{"compound": "full-Heusler Ni2HfSn", "space_group": "Fm-3m, #225", "method": "MS2", "average volume per atom [A^3/atom]": 14.7, "expt.": "volume = 15.19 Å³/atom (diffraction)"}
{"compound": "rock-salt LuN", "method": "r²SCAN", "average volume per atom [A^3/atom]": 13.3, "expt.": "volume = 13.53 Å³/atom (diffraction)"}
{"compound": "YNiSi3", "space_group": "Cmmm, #65", "method": "B3LYP", "average volume per atom [A^3/atom]": 16.7, "expt.": "YNiSi3 (Amm2): volume = 16.59 Å³/atom (diffraction)"}
{"compound": "fluorite-type LuH2", "space_group": "Fm-3m, #225", "method": "PBEsol", "average volume per atom [A^3/atom]": 10.2, "expt.": "volume = 10.62 Å³/atom (diffraction)"}
{"compound": "B2 HfRu", "space_group": "Pm-3m", "method": "PBE", "average volume per atom [A^3/atom]": 17.1, "expt.": "volume = 16.90 Å³/atom (diffraction)"}
{"compound": "magnesiochromite (MgCr2O4)", "method": "vdW-DF3-opt2", "average volume per atom [A^3/atom]": 10.3, "expt.": "volume = 10.33 Å³/atom (diffraction)"}
{"compound": "Bi4O3(BO3)2", "space_group": "P2_1/c, #14", "method": "r2SCAN+D3", "average volume per atom [A^3/atom]": 13.4, "expt.": "volume = 13.55 Å³/atom (diffraction)"}
{"compound": "L21 Co2MnSn", "method": "rVV10", "average volume per atom [A^3/atom]": 13.6, "expt.": "volume = 13.57 Å³/atom (diffraction)"}
{"compound": "spinel CoCr2O4", "space_group": "Fd-3m", "method": "LDA", "average volume per atom [A^3/atom]": 9.5, "expt.": "volume = 10.34 Å³/atom (diffraction)"}
{"compound": "cubanite (CuFe2S3)", "space_group": "Pnma", "method": "PBE+U", "average volume per atom [A^3/atom]": 20.1, "expt.": "volume = 18.68 Å³/atom (diffraction)"}
{"compound": "calcium ferrite-type SrIn2O4", "method": "optB86b-vdW", "average volume per atom [A^3/atom]": 13.4, "expt.": "volume = 13.10 Å³/atom (diffraction)"}
{"compound": "HoIr", "space_group": "Pm-3m", "method": "LDA", "average volume per atom [A^3/atom]": 18.5, "expt.": "volume = 19.36 Å³/atom (diffraction)"}
{"compound": "cristobalite-like BPO4", "method": "r2SCAN+rVV10", "average volume per atom [A^3/atom]": 10.3, "expt.": "volume = 10.38 Å³/atom (diffraction)"}
{"compound": "lillianite (Pb3Bi2S6)", "method": "BEEF-vdW", "average volume per atom [A^3/atom]": 27.4, "expt.": "volume = 25.89 Å³/atom (diffraction)"}
{"compound": "B2 YMg", "space_group": "Pm-3m", "method": "r2SCAN+rVV10", "average volume per atom [A^3/atom]": 27.5, "expt.": "volume = 27.37 Å³/atom (diffraction)"}
{"compound": "zircon-type HoPO4", "method": "HSEsol", "average volume per atom [A^3/atom]": 11.5, "expt.": "volume = 11.86 Å³/atom (diffraction)"}